Formula & Symmetry & Case & Method & Remark & Result & measured \\
\hline
ordered Sn$_{0.5}$Si$_{0.5}$SSe & C2 & - & GGA-PBEsol & - & mean atomic volume 26.4 A^3/atom & - \\
TaTi$_3$Si$_4$ & Pmmm & +2.4% (100) biaxial strain, out-of-plane dimension fixed & MACE-MPA-0 (machine-learned potential) & - & E$_{strain}$ 16.17 meV per atom; mean in-plane stress σ$_∥$ (positive = tensile) 6.904 GPa & - \\
Lu$_2$Cr$_2$O$_7$ & I4$_1$/amd & - & PBE+U & - & magnetic moment per atom 0.00 Bohr magnetons per atom & - \\
ordered Al$_{0.625}$In$_{0.125}$Ga$_{0.25}$Sb$_{0.25}$As$_{0.75}$ & Pm & uniaxially strained by -2% along [010] & MACE-MPA-0 (machine-learned potential) & - & E$_{strain}$ 2.467 meV per atom; σ$_{uniaxial}$ (tensile > 0) -1.559 GPa & - \\
Zr5CuPb3 & P63/mcm & -1% biaxial strain in the (10-10) plane & GGA-PBE & - & N(E) within ~0.4 eV of E$_F$ 0.771 states/eV per atom; E$_{strain}$ 2.911 meV per atom; mean in-plane stress σ$_∥$ (positive = tensile) -2.142 GPa & - \\
Cd$_4$HfSnO$_8$ & P2/m & (010) plane strained biaxially by +1% & PBE0@PBE & - & calculated band gap 2.81 eV & - \\
ZrTiWSi$_6$ & P2 & - & r²SCAN & - & mean atomic volume 14.6 A^3/atom & - \\
ordered Ge$_{0.5}$Si$_{0.5}$O$_2$ & Cmmm & (001) plane strained biaxially by -1.5% & GGA-PBE & - & mean atomic volume 8.7 A^3/atom & - \\
CuFeV$_4$O$_{12}$ & P$\bar{1}$ & - & DFT-LDA & - & magnetic moment per atom 0.28 Bohr magnetons per atom & - \\
GaVTe4 & P2/m & - & r²SCAN & - & N(E) within ~0.4 eV of E$_F$ 0.439 states/eV per atom; highest spin magnetic moment among all atomic sites 1.678 μB & - \\
SnZnO$_2$ & P4mm & - & HSE06@PBE & - & calculated band gap 2.18 eV & - \\
ordered Si$_{0.5}$Ge$_{0.5}$ & P3m1 & - & GFN1-xTB (tight binding) & - & mean atomic volume 23.0 A^3/atom & - \\
Hf$_2$CoNi$_2$Si$_4$ & Imm2 & at a pressure of 5 GPa & PET-MAD-S 1.6 (machine-learned potential) & - & mean atomic volume 14.8 A^3/atom & - \\
ordered Cd$_{0.5}$Zn$_{0.5}$S & P$\bar{4}$m2 & - & PET-OMat-S (machine-learned potential) & without LO-TO splitting & ω$_{max}$(Γ) 291 cm^-1 & - \\
In$_6$Se & R$\bar{3}$m & - & GGA-PBEsol & - & E$_f$ 0.06 eV atom⁻¹ & - \\
Y$_3$Al$_4$N$_7$ & C2/m & - & PET-OMat-S (machine-learned potential) & without LO-TO splitting & ω$_{max}$(Γ) 818 cm^-1 & - \\
MoSeTe & - & 2D form & r²SCAN & doubtful & VBM depth below vacuum 4.15 eV & - \\
C15 TaV2 & Fd-3m & +2.4% biaxial strain in the (001) plane & PET-OMAD-S (machine-learned potential) & - & mean atomic volume 14.9 A^3/atom & unstrained TaV2 (Fd-3m): volume 15.29 Å³/atom (diffraction) \\
ordered Al$_{0.5}$Ga$_{0.5}$N & C2/m & - & DFT-LDA & - & mean atomic volume 14.7 A^3/atom & - \\
TiSnSi$_2$O$_8$ & Immm & - & SevenNet-0 (machine-learned potential) & without LO-TO splitting & ω$_{max}$(Γ) 854 cm^-1 & - \\
GeSi$_5$C$_6$ & Cm & - & GGA-PBEsol & - & electron effective mass m* 0.29 m_e & - \\
ordered GeS$_{0.5}$Te$_{0.5}$ & Pm & - & GGA-PBE & - & electron effective mass m* 0.24 m_e & - \\
TaSiC$_2$ & P6$_3$mc & - & GGA-PBEsol & - & mean atomic volume 12.2 A^3/atom & - \\
RbBSe$_3$ & P2$_1$/c & (100) plane strained biaxially by +0.8% & PET-OMAD-S (machine-learned potential) & - & mean atomic volume 26.8 A^3/atom & unstrained RbBSe3 (P21/c): volume 26.77 Å³/atom (diffraction) \\